Ca2Pt2GaSn3 (space group Cm), at 0.5 GPa / HISS+SOC / DOS within ~0.2 eV of E$_{F}$: 0.250 states/eV per atom
Sn$_{2}$Cd$_{3}$Se$_{2}$Te$_{3}$ (space group #44) / GGA-PBEsol / DOS within ~0.2 eV of E$_{F}$: 0.189 states/eV per atom
CdGa$_{4}$Sb$_{4}$S (space group #160), +2.4% uniaxial strain along [11-20] / HSE / average volume per atom: 28.6 Å³/atom
VNO$_{2}$F$_{6}$ (space group #65), at 0.5 GPa / DFT-LDA / calculated energy band gap: 3.30 eV
BaFeSeO6 (space group P312) / GGA-PBEsol / calculated energy band gap: 0.20 eV
chlorothiazide form I (C$_{7}$H$_{6}$ClN$_{3}$O$_{4}$S$_{2}$), +1% biaxial strain in the (001) plane / r2SCAN+D3(BJ)-ATM (remark: doubtful) / effective mass of electrons: 4.70 m₀
NaMgYI$_{6}$ (space group #149), on the lattice of NaMgBiI6 / DD-r2SCANH / calculated energy band gap: 4.88 eV
Al$_{9}$Y$_{3}$N$_{2}$ (space group #164) / SevenNet-l3i5 (machine-learned potential) / formation energy per atom: -0.43 eV atom⁻¹
CsNaTlBi (space group R3m) / r²SCAN / average volume per atom: 42.1 Å³/atom
Mg3IrO6 (space group R-3) / vdW-DF-cx (remark: doubtful: a missing or small moment may come from starting with too little spin, or none) / DOS within ~0.4 eV of E$_{F}$: 0.620 states/eV per atom
yttrium sesquiselenide (space group #164) / GGA-PBEsol / strong-absorption onset (α = 10 μm⁻¹): 2.142 eV / spectral reflectance at 589 nm: 33.95 % / index of refraction at 589 nm: 3.737 / extinction coefficient κ (λ = 589 nm): 0.437 / index of refraction at 193 nm: 1.572 / extinction coefficient κ (λ = 193 nm): 2.209
CdMnSe$_{2}$ (space group #8), +1.6% biaxial strain in the (001) plane, other dimensions held / GGA-PBEsol / magnetic moment: 0.00 μB/atom
GeSn8C (space group R3m) / GGA-PBEsol / DOS within ~0.2 eV of E$_{F}$: 0.227 states/eV per atom
Nb$_{5}$Te$_{4}$ (space group #87), +1% biaxial strain in the (001) plane / r²SCAN / average volume per atom: 22.4 Å³/atom [expt.: unstrained Nb5Te4 (I4/m): volume 21.63 Å³/atom (diffraction)]
RhSn$_{4}$ (space group #152) / HSE / DOS within ~0.4 eV of E$_{F}$: 0.246 states/eV per atom
post-aragonite calcium carbonate / DFT-LDA / calculated direct gap E$_{g}$,dir: 4.271 eV
ordered CuGa$_{2}$S$_{3}$I$_{0.5}$Br$_{0.5}$ (space group #1), at 6 GPa / TASK / calculated direct gap E$_{g}$,dir: 1.858 eV
Y$_{6}$AsP$_{4}$Bi (space group #12), +1.6% uniaxial strain along [001], other dimensions held / GGA-PBEsol / DOS within ~0.4 eV of E$_{F}$: 0.164 states/eV per atom / E(ε) − E(0): 2.645 meV atom⁻¹ / uniaxial stress σ (positive in tension): 2.278 GPa
Ta$_{4}$InC$_{2}$As (space group #187) / r²SCAN / formation energy per atom: -0.58 eV atom⁻¹
Sn$_{5}$SiGe$_{6}$ (space group #156) / AM05 / DOS within ~0.4 eV of E$_{F}$: 0.090 states/eV per atom
Ti$_{4}$RuFe$_{3}$ (space group #139) / r²SCAN / lattice parameter along the a axis: 4.209 Å / cell length c: 23.83 Å / mass per unit volume: 7.238 g/cm3 / average nearest-neighbor distance ⟨d$_{NN}$⟩: 2.569 Å / minimum first-shell coordination distance d$_{min}$ of Fe: 2.558 Å / first-shell Fe bond distance (max.): 2.593 Å
Li$_{4}$TiS$_{4}$ (space group #121) / DFT-LDA / formation energy per atom: -1.41 eV atom⁻¹
Pd$_{2}$Au$_{8}$InSn (space group #2) / r²SCAN / first-shell Sn bond distance (max.): 3.019 Å
RbO$_{3}$I (space group #160), on the lattice of KO3I / r²SCAN / average Rb-site bond length (12 nearest neighbors): 3.170 Å
C12H8AgN5O3 (space group C2) / DFT-LDA / calculated energy band gap: 1.60 eV
alpha-nickel(II) molybdate / v2-sregTM / largest local magnetic moment (spin contribution): 1.621 Bohr magnetons [expt.: ordered moment 1.62 μB (for Ni, 1.5 K, neutron powder diffraction)]
ordered Ga$_{0.875}$Al$_{0.125}$Te$_{0.375}$Se$_{0.625}$ (space group #156), -1.5% biaxial strain in the (0001) plane / HSE06+D3(BJ) / calculated direct gap E$_{g}$,dir: 1.663 eV
Co$_{2}$AgCu (space group #99) / RPA@PBEsol (remark: doubtful: it includes the strain energy of another functional's geometry) / formation energy per atom: 0.19 eV atom⁻¹
γ-germanium(IV) nitride (space group #227), -1.6% biaxial strain in the (110) plane / r²SCAN / effective mass of electrons: 0.34 m₀
RbCuMnTe$_{2}$ (space group #119) / SCAN+rVV10 / formation energy per atom: -0.65 eV atom⁻¹
Ca2CrP3 (space group P-1), -3% biaxial strain in the (001) plane / DFT-LDA / DOS within ~0.4 eV of E$_{F}$: 0.461 states/eV per atom
Ni3In2Sn3 (space group R-3m) / MACE-MPA-0 (machine-learned potential) / formation energy per atom: 0.22 eV atom⁻¹